Simulation summary

## Co2 Gd1 Ge2 [I4/mmm]
DFT (PBEsol) results
magnetization M: 0.00 Bohr magnetons per atom

## Mn2SiGe [P21], +1.6% biaxial strain in the (001) plane
DFT (PBEsol) results
magnetization M: 0.50 Bohr magnetons per atom
expt.: unstrained MnSi0.5Ge0.5 (alloy, B20 cubic chiral, P213): saturation moment per atom 0.5 μB (high-field magnetization)

## Ba3IrO6 [Fm-3m]
PBEsol+SOC results
magnetization M: 0.19 Bohr magnetons per atom

## Cr1 N4 Ta1 V2 [R3m]
r2SCAN meta-GGA results
magnetization M: 0.70 Bohr magnetons per atom

## Al1 B2 V2 [Cmmm], in the Mn2AlB2 lattice
DFT-LDA results
magnetization M: 0.04 Bohr magnetons per atom

## Ba3 Fe2 Se9 Sr1 [P3m1]
WC results
remark: not the ground state
magnetization M: 0.00 Bohr magnetons per atom

## Cu1 Dy2 O4 [I4/mmm]
HSE06 hybrid DFT results
remark: doubtful
magnetization M: 1.29 Bohr magnetons per atom

## L12 FePt3 [Pm-3m], +1.6% biaxial strain in the (001) plane
DFT-LDA results
remark: not the ground state
magnetization M: 1.03 Bohr magnetons per atom
expt.: unstrained FePt3 (disordered, Fm-3m): saturation moment per atom 1 μB (disordered by plastic deformation, 24.9 at.% Fe)

## As2 Ca3 Cr2 O5 Sc2 [I4/mmm]
DFT (PBEsol) results
magnetization M: 0.00 Bohr magnetons per atom

## F6 In1 Mn1 V1 [P312], [11-20] axis strained uniaxially by -2.4%
PBEsol+U results
magnetization M: 0.78 Bohr magnetons per atom

## Mn1 O8 V3 [Cm]
r2SCAN meta-GGA results
magnetization M: 0.50 Bohr magnetons per atom

## cubic Laves phase HoAl2, [001] axis strained uniaxially by +3.6%
SCAN+rVV10 results
remark: not the ground state; doubtful: the cells may differ in a second way, such as a distortion that only some of them made, so their differences needn't come from the stated change
magnetization M: 1.38 Bohr magnetons per atom
expt.: unstrained HoAl2 (Fd-3m): saturation moment per atom 3.06 μB (single crystal, 4.2 K, magnetization)

## Br3 Fe1 H4 N1 [P6_3]
LAK results
magnetization M: 0.44 Bohr magnetons per atom

## Co1 Cr1 Ge1 [P6_3/mmc]
DFT-LDA results
magnetization M: 0.60 Bohr magnetons per atom

## Fe3N2 [R-3c], spins parallel
DFT-LDA results
magnetization M: 0.14 Bohr magnetons per atom

## Cr1 Cs4 S4 [I-42m]
DFT (PBEsol) results
magnetization M: 0.22 Bohr magnetons per atom

## Cu1 O6 Sr1 Te1 [P312]
PBEsol+SOC results
magnetization M: 0.11 Bohr magnetons per atom

## Co1 Mn1 Sb3 [Cmmm], in the MnCoBi3 lattice
rev-vdW-DF2 results
magnetization M: 0.68 Bohr magnetons per atom

## Ni [Fm-3m]
DFT (PBEsol) results
magnetization M: 0.65 Bohr magnetons per atom
expt.: saturation moment per atom 0.6 μB (fcc)

## 2H-VS2, +1.2% [1-100]/[0001] shear strain
rev-vdW-DF2 results
magnetization M: 0.25 Bohr magnetons per atom

## orthorhombic CuGeO3 [Pmma], +1.5% shear strain between [001] and [100]
rev-vdW-DF2 results
magnetization M: 0.19 Bohr magnetons per atom

## Co1 Mg1 Mn2 [F-43m]
DFT (PBEsol) results
remark: not the ground state
magnetization M: 1.77 Bohr magnetons per atom

## Cr1 Cs1 S7 Sb2 [C2]
HSE06 hybrid DFT results
magnetization M: 0.27 Bohr magnetons per atom

## AlVSe4 [P2/m]
v2-sregTM results
magnetization M: 0.07 Bohr magnetons per atom

## Co2 Pt1 W1 [I-4m2], spin-polarized, FM
OFR2 results
magnetization M: 0.45 Bohr magnetons per atom

## CrRuIr2 [P4/mmm]
DFT-LDA results
magnetization M: 0.20 Bohr magnetons per atom

## Co2 Ni6 Pd1 [C2/m]
MS-B86bl results
magnetization M: 0.91 Bohr magnetons per atom

## Hf1 Ru2 Ti2 V2 Zr1 [P-4m2]
HSEsol results
magnetization M: 0.00 Bohr magnetons per atom

## Cr2 Ni1 O6 Sc1 [R3]
DFT (PBEsol) results
remark: not the ground state
magnetization M: 0.70 Bohr magnetons per atom

## As2 Cr1 [Pnn2], at a pressure of 7.5 GPa
N12 results
magnetization M: 0.00 Bohr magnetons per atom

## RbCrVCl6 [P-31m]
HSE06 hybrid DFT results
magnetization M: 0.67 Bohr magnetons per atom

## Cr2 O8 Sr3 [R-3m]
HLE17 results
magnetization M: 0.15 Bohr magnetons per atom
expt.: Cr2 O8 Sr3 (monoclinic, orbitally ordered, C2/c): saturation moment per atom 0.1515 μB (single crystal, in a saturating field, 1.5 K, pulsed high-field magnetisation)